Computed values

AgZnN (silver zinc nitride) (space group No. 216) by MACE-MPA-0 (machine-learned potential) → volume 13.8 Å³ per atom
rhombohedral germanium telluride, under biaxial strain of +3% in the (11-20) plane by r2SCAN meta-GGA → volume 29.0 Å³ per atom; vs experiment: unstrained GeTe (Fm-3m): volume 27.27 Å³/atom (diffraction)